Calculated properties

crystal	symmetry	system	functional	remark	highest zone-center phonon [cm⁻¹]	experimental value
marcasite-type OsSb₂	-	-1% uniaxial strain along [100]	PET-OMat-S (machine-learned potential)	without LO-TO splitting	228	-
trigonal ZrSi₅C₆	No. 156	-	GFN1-xTB (tight binding)	without LO-TO splitting	831	-
wurtzite AlSb	-	-2.25% uniaxial strain along [0001], other dimensions held	RPBE+D3	without LO-TO splitting	333	unstrained AlSb (F-43m): highest zone-centre phonon = 319 cm⁻¹ (infrared reststrahlen reflectivity)
tetragonal ordered Ga₀.₅Al₀.₅Bi	No. 115	-2% uniaxial strain along [001]	PET-OMat-S+D3(BJ) (machine-learned potential)	without LO-TO splitting	297	-
cubic LiMg₂Pt	No. 225	-	PBE	without LO-TO splitting	356	-
tetragonal ordered Ge₀.₅Sn₂.₅N₄	No. 82	-	LDA	without LO-TO splitting	758	-
trigonal ordered HgS₀.₅Te₀.₅	No. 156	-	PET-OMat-S (machine-learned potential)	without LO-TO splitting	218	-
half-Heusler LiZnN	-	+0.8% biaxial strain in the (110) plane	PBE+D3	without LO-TO splitting	534	-
orthorhombic IrSbSe	No. 29	on the lattice of IrSbS	PBEsol	without LO-TO splitting	272	-
cubic MgIr₂O₄	No. 227	-	PBE	without LO-TO splitting	555	-
CuAu-ordered In₀.₅Ga₀.₅Sb	No. 115	-	r2SCAN	without LO-TO splitting	197	-
trigonal La₂O₃	No. 164	+2.4% biaxial strain in the (10-10) plane, other dimensions held	r²SCAN+D4	without LO-TO splitting	427	unstrained La2O3 (P-3m1): highest zone-centre phonon = 408 cm⁻¹ (single crystal, Raman spectroscopy)